First-principles data

Formula & Symmetry & Case & Functional & Remark & Result & experiment \\
\hline
FeB-type hafnium monosilicide & Pnma & - & r2SCAN & without LO-TO splitting & highest Γ-point phonon frequency 409 cm⁻¹ & - \\
Zr8Ni3Ge & P422 & - & LDA & - & average DOS within approximately ±0.4 eV of the Fermi level 1.267 states/eV per atom & - \\
WV2C2 & R-3m & - & PBEsol & - & elastic constant C33 440.3 GPa; elastic constant C44 114.2 GPa; Poisson's ratio (Voigt–Reuss–Hill average) 0.274; longitudinal wave velocity of the polycrystalline aggregate 6.850 km s⁻¹; shear sound speed (polycrystalline) 3.821 km s⁻¹; ΘD (elastic) 577.5 K & - \\
IrPd & R-3m & - & vdW-DF2 & - & volume per atom 16.2 Å³/atom & - \\
TlSbF4 & C2 & +2% equibiaxial strain in (001) & PBEsol & - & wavenumber of the lowest-lying optical phonon at the Brillouin zone centre (negative if imaginary) 42.31 cm⁻¹ & - \\
RuCu2Al2 & P3m1 & - & PBEsol & - & wavenumber of the lowest-lying optical phonon at the Brillouin zone centre (negative if imaginary) 134.8 cm⁻¹ & - \\
In2GaF5 & I4mm & uniaxial [110] strain of +2%, laterally clamped & GW (G₀W₀@r2SCAN) & - & calculated smallest valence-to-conduction band gap at the same k-point 5.038 eV & - \\
RaAsH & R3m & - & r2SCAN & doubtful & mean electronic dielectric constant ε∞ 6.020; n∞ (orientational average) 2.454 & - \\
PtSi & P4/nmm & - & HSE06 & - & formation energy per atom -0.75 eV per atom & PtSi (Pnma): formation enthalpy = -120 kJ/mol (298.15 K) \\
InGa3P3Sb & R3m & - & MACE-MPA-0 (machine-learned potential) & without LO-TO splitting & highest Γ-point phonon frequency 350 cm⁻¹ & - \\
magnesium germanium diarsenide (MgGeAs2) & I-42d & at a pressure of 1.5 GPa & r2SCAN & - & calculated smallest valence-to-conduction band gap at the same k-point 1.361 eV & - \\
Ba2CuAl7 & P-4m2 & - & revTPSS & doubtful & average DOS within approximately ±0.2 eV of the Fermi level 0.359 states/eV per atom & - \\
AgCuZnGeTe4 & I-4 & -1.5% equibiaxial strain in (001) & r2SCAN & - & average DOS within approximately ±0.2 eV of the Fermi level 0.064 states/eV per atom; E_strain 2.405 meV/atom; half-trace of the in-plane stress tensor (compression negative) -0.903 GPa & - \\
C15 CaAl2 & Fd-3m & - & r2SCAN & - & electron-phonon resistivity at 300 K 10.1 uOhm cm & - \\
NaGeSb & P63mc & +2% biaxial strain in the (0001) plane & vdW-DF-cx & - & E_strain 3.545 meV/atom; half-trace of the in-plane stress tensor (compression negative) 1.008 GPa & - \\
scandium sesquisulfide (Sc2S3) & C2/m & - & r2SCAN-L & doubtful: it includes the strain energy of another functional's geometry & formation energy per atom -2.14 eV per atom & Sc2S3 (Fddd): formation enthalpy = -1171.5 kJ/mol (298 K) \\
Ba2MnO3 & Immm & - & rMS-RPBEl & - & average DOS within approximately ±0.2 eV of the Fermi level 0.130 states/eV per atom; spin polarization near the Fermi level 11.63 %; largest atomic spin magnetic moment 3.297 μB & - \\
AlGeO3 & P-31m & at a pressure of 5 GPa & PBEsol & - & wavenumber of the lowest-lying optical phonon at the Brillouin zone centre (negative if imaginary) 191.2 cm⁻¹; orientation-averaged phonon thermal conductivity at room temperature 46.17 W/m·K; κph(300 K) perpendicular to the c axis 52.84 W/m·K; lattice thermal conductivity in the c direction at room temperature 32.84 W/m·K; isotropic average of the lattice thermal conductivity tensor at room temperature in the absence of isotopic disorder 47.86 W/m·K & - \\
ZrLiAg & P4/nmm & - & MACE-MPA-0 (machine-learned potential) & - & wavenumber of the lowest-lying optical phonon at the Brillouin zone centre (negative if imaginary) 50.70 cm⁻¹ & - \\
HgZn3S2Se2 & P3m1 & - & r2SCAN & - & formation energy per atom -0.72 eV per atom & - \\
D022 NbNi3 & - & [110] axis strained uniaxially by +1% & r2SCAN & - & volume per atom 12.1 Å³/atom & unstrained NbNi3 (I4/mmm): volume = 12.14 Å³/atom (diffraction) \\
ScNiPdIn & F-43m & - & r2SCAN & without LO-TO splitting & highest Γ-point phonon frequency 226 cm⁻¹ & - \\
BSi2P & I-42d & - & TASK & - & calculated smallest valence-to-conduction band gap at the same k-point 0.742 eV & - \\
Cu2Pt & Cmcm & - & r2SCAN+SOC & - & volume per atom 12.9 Å³/atom & - \\